Calculations on MoNiSi4 [R-3m] (at 2.5 GPa) with PBE (remark: doubtful) yield a density of states within about 0.2 eV of the Fermi level of 0.272 states/eV per atom.

Calculations on cubic perovskite KTO (uniaxial strain ε = -1.5% along [111]) with r2SCAN (remark: without LO-TO splitting) yield a top optical phonon of 544 cm⁻¹. Experiment gives unstrained KTaO3 (Pm-3m) a highest zone-centre phonon of 543 cm⁻¹ (powder, 300 K, infrared reflectivity).

With PBE, we obtain for SbTe4 [P4/mcc] (-0.75% biaxial strain in the (001) plane) a volume of 33.5 Å³ per atom.

With rev-vdW-DF2, we obtain for tetragonal BTO [P4mm] a computed band gap of 1.72 eV. In experiments on it, the band gap is 3.22 eV (perovskite).

With PBE0, we obtain for In6As5Sb [Pm] (under +4.5% shear between [010] and [100]) (remark: doubtful: the step to a band edge, which was taken from another method's bands, may not hold here) a computed band gap of 0.39 eV.

With PBEsol, we obtain for WHfN2 [P-6m2] an energy of formation of -1.00 eV per atom.

Calculations on Si2GeSn [P-4m2] (+2.4% biaxial strain in the (001) plane, other dimensions held) with LDA yield a mean distance to the nearest neighbour of 2.494 Å, a shortest distance from Sn to its first shell of neighbours of 2.582 Å and a longest distance from Sn to its first shell of neighbours of 2.582 Å.

With SevenNet-l3i5 (machine-learned potential), we obtain for a sheet of WMoTe4 (-1% biaxial strain in its plane) (remark: without LO-TO splitting) a top optical phonon of 266 cm⁻¹.

Calculations on HgZnSSe [Pmm2] (biaxial ε∥ = +1.5%, (001) plane) with Stillinger-Weber (force field) yield an energy relative to the unstrained cell of 2.886 meV/atom and a mean in-plane stress, positive in tension of 1.272 GPa.

With PBE, we obtain for MnTiO4 [Cmmm] a computed band gap of 0.00 eV.

Calculations on BiTe [Fm-3m] with PET-OMAD-S (machine-learned potential) (remark: without LO-TO splitting) yield a top optical phonon of 108 cm⁻¹. Experiment gives BiTe (P-3m1) a highest zone-centre phonon of 128 cm⁻¹ (film, Raman at room temperature).

With MACE-MPA-0 (machine-learned potential), we obtain for LiNa2SbO4 [P-6m2] (biaxial ε∥ = -1%, (0001) plane) a lowest optical phonon at the zone centre (negative if imaginary) of 96.83 cm⁻¹.